Formula, Space group, Case, experiment, Method, Remark, Volume per atom [A^3/atom]
rhombohedral MgLu2GeO6, "R3, no. 146", -, -, SevenNet-0 (machine-learned potential), -, 12
monoclinic intermetallic PtAu5, "C2/m, no. 12", at 12 GPa, -, WC, -, 16
tetragonal intermetallic ZrTa2Hf3, "P4/mmm, no. 123", -, -, r2SCAN, -, 21
K2LiScI2Br4, I4/m, +1.5% biaxial strain in the (110) plane, -, r2SCAN+rVV10, -, 32
triclinic AgSO4, "P-1, no. 2", -, -, OFR2, -, 13
Hf3Ru6In2Ga, Immm, -, -, PBEsol, -, 16
orthorhombic GeGa2O4, "Ama2, no. 40", -, -, GFN1-xTB (tight binding), -, 16
monoclinic YInSc2Al2N6, "Cm, no. 8", -, -, HSE06, -, 11
cubic GeTe, Fm-3m, -, volume 27.27 Å³/atom (diffraction), r2SCAN, -, 27
tetragonal Li2YGaTe4 (lithium yttrium gallium telluride), "I-4, no. 82", -, -, SCAN+rVV10, -, 33
monoclinic Sr2ZnO2I2, "C2/m, no. 12", -, -, PET-MAD-S 1.6 (machine-learned potential), -, 25
rhombohedral NaPt2Se3 (sodium platinum selenide), "R-3m, no. 166", -, -, r2SCAN, -, 23
BiFeO3, R-3c, -, "BiFeO3 (R3c): volume 12.47 Å³/atom (295 K, diffraction)", vdW-DF2, doubtful, 12
BeC2, P42/mnm, -, -, r2SCAN+rVV10, -, 10
orthorhombic Ca2NiP (calcium nickel phosphide), "Amm2, no. 38", -, -, r2SCAN, -, 22
Hf2AuAg3, P4mm, -, -, r2SCAN, -, 18